DFT results

Task: estimate the PET-OMat-S+D3(BJ) (machine-learned potential) result for indium oxybromide (InOBr) (Pmmn) (uniaxially strained by +4.5% along [010]).
Answer: average volume per atom 22 Å³ per atom

Q: What does PBEsol give for RbLaMoO5 (P4/nmm) (at 3 GPa)?
A: The average volume per atom is 16 Å³ per atom.

Task: estimate the PET-OMat-S (machine-learned potential) result for ordered Ga0.6In0.4P0.2As0.8 (R3m).
Answer: average volume per atom 26 Å³ per atom

Q: What does PBEsol give for indium niobate (InNbO4) (P-4m2)?
A: The average volume per atom is 11 Å³ per atom.
Measurements on InNbO4 (P2/c) find a volume of 11.96 Å³/atom (diffraction).

Task: estimate the CHGNet 0.3.0+D3(BJ) (machine-learned potential) result for ordered Ba0.5Ca0.5TiO3 (P4/mmm) (-1.5% (001) biaxial strain).
Answer: average volume per atom 12 Å³ per atom

Q: What does PET-MAD-S 1.6+D3(BJ) (machine-learned potential) give for ordered Hf0.5Zr0.5O2 (P21)?
A: The average volume per atom is 12 Å³ per atom.

Q: What does CHGNet 0.3.0 (machine-learned potential) give for ZrTiO4 (Cmmm)?
A: The average volume per atom is 12 Å³ per atom.

Q: What does GFN1-xTB (tight binding) give for CuPt-ordered Ga0.5Al0.5As (uniaxially strained by -3% along [0001])?
A: The average volume per atom is 22 Å³ per atom.

Q: What does WC give for Al2Cu (P-3m1) (-2% (0001) biaxial strain)?
A: The average volume per atom is 14 Å³ per atom.
As measured, unstrained Al2Cu (I4/mcm) has a volume of 14.96 Å³/atom (diffraction).

Q: What does PBEsol give for MoSi4Zr (F222)?
A: The average volume per atom is 15 Å³ per atom.

Task: estimate the MACE-MPA-0+D3(BJ) (machine-learned potential) result for α-beryllium chloride.
Answer: average volume per atom 23 Å³ per atom
In the lab, it shows a volume of 22.58 Å³/atom (diffraction).

Task: estimate the PBEsol result for ordered SrZr0.5Hf0.5O3 (Fm-3m).
Answer: average volume per atom 14 Å³ per atom